Computed values

With PBEsol, we obtain for InGa3P4 in P-4m2 (remark: without LO-TO splitting) a highest zone-center phonon frequency of 368 cm-1.
With PBEsol, we obtain for rock-salt potassium fluoride (remark: without LO-TO splitting) a highest zone-center phonon frequency of 184 cm-1. As measured, KF (Fm-3m) has a highest zone-centre phonon of 185.8 cm⁻¹.
With PBEsol, we obtain for LiBGeO4 in I-4 (at 3 GPa) (remark: without LO-TO splitting) a highest zone-center phonon frequency of 943 cm-1.
Calculations on Cu$_{2}$AgPt in #119 with r2SCAN (remark: without LO-TO splitting) yield a highest zone-center phonon frequency of 209 cm-1.